Simulation summary

When La3BiSc2Al2O12 [P-4, No. 81] is calculated with PBEsol, the density is 6.754 g/cm³, the mean distance to the nearest neighbour is 2.026 Å, the lattice constant a is 5.488 Å, the lattice constant c is 7.850 Å, the mean distance from La to its 8 nearest neighbours is 2.606 Å and the mean distance from Bi to its 8 nearest neighbours is 2.602 Å.
When a (010) slab of In2GaAs3 [Cc, No. 9] (12.6 Å thick) is calculated with PBEsol, the electron affinity is 4.23 eV.
When the (11-20) surface of CuCrS2 [R3m] (3.5 Å film) is calculated with LDA, the magnetic moment is 0.75 μB per atom.
When WMoS2Te2 [Cm, No. 8] is calculated with r²SCAN+D3(BJ), the mean spacing of the layers is 6.859 Å.
When Nb substituting for Ta in TaWAs2 [Pmm2] (25% Nb) is calculated with r²SCAN, the lattice constant a is 3.381 Å, the lattice constant b is 3.391 Å, the lattice constant c is 5.859 Å, the mean distance from the doped site to its 6 nearest neighbours is 2.599 Å and the change in volume per atom is 0.087 %.
We ran WC on the (100) surface of Mg4ZnO5 [C2/m] (12.9 Å film) and found that its ionization energy is 4.07 eV.
When InBNSb [R3m, No. 160] is calculated with PBEsol, the density of states within about 0.4 eV of the Fermi level is 0.123 states/eV per atom.
When the (001) surface of bcc Fe [Im-3m] (7.1 Å film) is calculated with PBEsol, the magnetic moment is 2.68 μB per atom.
When Fe3Co [Cmmm] is calculated with LDA, the density of states within about 0.2 eV of the Fermi level is 1.016 states/eV per atom, the mean Fermi velocity is 2.893 10⁵ m/s, the spin polarisation near the Fermi level is -13.37 % and the largest spin moment on one atom is 2.419 μB.
We ran PET-OMat-S (machine-learned potential) on NiCuAl2 [Imm2] (remark: without LO-TO splitting) and found that its highest zone-center phonon is 379 cm⁻¹.
When SiGe [P1] is calculated with GFN1-xTB (tight binding), the calculated widest gap near the Fermi level is 0.205 eV and the calculated gap between filled and empty levels is 0.205 eV. Experimentally, Si0.5Ge0.5 (alloy, amorphous) has an optical gap of 1.43 eV (film, hydrogenated a-Si,Ge:H, about 50 at.% Ge, magnetron sputtered, Tauc plot).
We ran PBEsol on Zn substituting for Hg (next to 1 Se and 3 Te) in Hg2SeTe [R3m] (1 in 14) and found that its calculated gap between filled and empty levels is 0.000 eV.
When an indium-on-silicon substitution (In_Si) (site 2 of 2) in y-yttrium disilicate (site fraction 1/8) is calculated with MACE-MPA-0 (machine-learned potential), the substitution energy is 6.36 eV.
We ran LDA on Sr3LaSi8 [C222, No. 21] and found that its density is 4.059 g/cm³, its mean distance to the nearest neighbour is 2.577 Å, its lattice constant a is 6.145 Å, its lattice constant b is 13.57 Å, its lattice constant c is 6.149 Å and its mean distance from Sr to its 12 nearest neighbours is 3.231 Å.
We ran HSE03 on a (11-20) slab of Al3PAs2 [P3m1, No. 156] (4.0 Å thick) and found that its electron affinity is 3.58 eV.
We ran r²SCAN on K2SnAs2 [C2/c, No. 15] and found that its lattice constant a is 10.03 Å, its lattice constant b is 13.52 Å and its lattice constant c is 6.926 Å.
We ran HSE06@PBE on a (001) slab of reidite (zirconium silicate) (8.0 Å thick) and found that its calculated band gap is 6.15 eV. In experiments on bulk ZrSiO4 (phase not stated), the band gap is 6.5 eV (approximate).
We ran vdW-DF2 on a (101) slab of Cs2SnBr2I4 [I4/mmm, No. 139] (6.8 Å thick) and found that its calculated smallest direct gap is 0.648 eV. In the lab, Cs2SnBr2I4 (alloy, Fm-3m) shows a band gap of 1.4 eV (film, from diffuse reflectance spectra).
When lithium aluminum disulfide [R3m, No. 160] is calculated with SevenNet-0 (machine-learned potential), the formation energy is -1.16 eV per atom.
We ran r²SCAN+D3(BJ) on KRbH2 [P4/mmm, No. 123] and found that its calculated widest gap near the Fermi level is 2.910 eV and its calculated gap between filled and empty levels is 2.910 eV.
We ran PBEsol on the (001) surface of SnGeSi [C2/m] (5.3 Å film, hydrogen-capped) and found that its surface energy relative to the bulk and H2 molecules is 0.543 J/m².
When a 2D sheet of Bi4S3Te3 [C2/m, No. 12] (layer number N = 1) is calculated with LDA, the electron affinity is 5.21 eV.
We ran LDA on rutile iridium oxide and found that its density of states within about 0.4 eV of the Fermi level is 0.461 states/eV per atom.
We ran HSE06@PBE on a 2D sheet of SnHgSe2 [Cm, No. 8] (3-layer) and found that its electron affinity is 4.61 eV.